Simulation summary

BaIr2Zn [#166] / r2SCAN / Im ε_inter at ħω = 0.5 eV: 97 / Im ε_inter at ħω = 0.75 eV: 60 / Im ε_inter at ħω = 1 eV: 25 / Im ε_inter at ħω = 1.25 eV: 15 / Im ε_inter at ħω = 1.5 eV: 11 / Im ε_inter at ħω = 2 eV: 9.4
Y3Cu2Au [#123] / r2SCAN / nearest-neighbour Y–Cu distance: 3.01 Å / nearest-neighbour Y–Au distance: 3.08 Å
Ba2GdAmO6 [#225] / r2SCAN / Gd quadrupolar coupling magnitude: 0.427 MHz / highest ν_NQR(Gd): 0.213 MHz / principal EFG component Vzz at the O site: 1.60 ×10²¹ V/m² / electric field gradient asymmetry η at the oxygen nucleus: 0.00 / O quadrupolar coupling magnitude: 0.990 MHz / highest ν_NQR(O): 0.297 MHz
Ba2PaZrO6 [P4/mmm] / r2SCAN / m(Pa): 0.57 Bohr magnetons
CsTlGeSeS2 [#12] / r2SCAN+rVV10 / E_above_hull: 0.0 meV/atom / cohesive energy: 3.50 eV atom⁻¹ / density: 4.95 g cm⁻³ / spin-orbit-corrected formation energy per atom: -0.798 eV atom⁻¹
C9H10NO12Tb [P-1] / r2SCAN+rVV10 shifted to the HSE06 gap (remark: 4f levels left out) / absorption threshold for vertical transitions at α = 1 μm⁻¹: 5.01 eV / calculated onset energy in excess of the band gap Eg: 0.39 eV / absorption threshold for vertical transitions at α = 10 μm⁻¹: 5.05 eV / direct optical absorption coefficient α at λ = 589 nm: 0.00 per μm / ideal solar conversion efficiency of a 0.5 micron thick PV cell without phonon-assisted absorption: 0.0 %
Y3IrAu2 [#123] / r2SCAN / shear modulus G: 33.0 GPa / Young's modulus: 89.8 GPa / Poisson's coefficient ν: 0.36 / density: 10.7 g cm⁻³ / B: 106 GPa / universal anisotropic index: 0.31
La2YMg6 [#191] / r2SCAN / width of the hyperbolic region: 0.00 eV / average imaginary part of the interband relative permittivity (800–2500 nm): 46
GdScO3 [Imma] / r2SCAN / net spin moment: 0.00 μB per atom
Ba2MnZrTe5 [#36] / r2SCAN+rVV10 / n-type DOS effective mass: 0.92 m₀ / electron effective density of states (Nc) at 300 K: 2.2e+19 per cm³ / energy offset of the next same-spin conduction band: 0.11 eV / mh*: 1.2 m₀ / hole DOS effective mass: 1.4 m₀ / effective density of states in the valence band at 300 K: 4.2e+19 per cm³
NiPt [#2] / r2SCAN / ΔHf: -0.09 eV atom⁻¹ [lab value: NiPt (P4/mmm): formation enthalpy -19 kJ/mol (298 K, calorimetry)]
crednerite CuMnO2 / HSE06 / calculated minimum direct energy gap: 2.34 eV
Cs4CePm3S8 [#166] / r2SCAN+rVV10 / local magnetic moment on Ce excluding the Pm 4f moments: 0.99 Bohr magnetons
TiNbCo [Cmcm] / r2SCAN / elastic tensor component C11: 240 GPa / elastic tensor component C12: 128 GPa / elastic tensor component C13: 124 GPa / elastic tensor component C22: 225 GPa / elastic tensor component C23: 132 GPa / elastic tensor component C33: 244 GPa
Hf4CN [#109] / r2SCAN (remark: metallic, and in good metals electrons carry most of the heat) / B/G ratio: 1.84 / longitudinal sound velocity: 5.09 km/s / shear-wave speed cs: 2.86 km/s / average sound speed v_avg: 3.18 km/s / Debye temperature: 377 K / minimum lattice thermal conductivity: 0.95 W m-1 K-1
Ti2IrCu [#123] / r2SCAN / DOS(EF) (with SOC): 0.86 per eV per atom / cohesion energy calculated with SO coupling: 5.45 eV atom⁻¹
MoCrSi4 [#12] / r2SCAN / average partial charge on molybdenum by Bader partitioning: 0.11 e / average partial charge on chromium by Bader partitioning: 0.42 e / average partial charge on silicon by Bader partitioning: -0.13 e
Mg4Ag2Ga5 [#10] / r2SCAN / compression modulus: 64 GPa
MgMn6Si6 [P6/mmm] / r2SCAN / ΔHf: -0.25 eV atom⁻¹
Y2Zn2Al [#65] / r2SCAN / worst-axis resistivity scaling figure of merit ρ0 × λ: 20.4 ×10⁻¹⁶ Ω m²
YHfGe [#139] / r2SCAN / DOS(EF) (with SOC): 0.66 per eV per atom
KGeSb [#160] / r2SCAN+rVV10 shifted to the HSE06 gap / long-wavelength limit of the optical refractive index n∞: 3.21 / electronic part of the relative permittivity (εel): 10.3 / real part of the complex refractive index at 589 nm: 4.11 / static electronic birefringence: 0.593 / 589 nm birefringence: 1.492 / absorption threshold for vertical transitions at α = 1 μm⁻¹: 1.45 eV
Rb2Li2SiO4 [P-1] / r2SCAN / energy spacing of the two uppermost valence bands: 0.00 eV
Pt9Al2Sn [P4/mmm] / r2SCAN / compression modulus: 237 GPa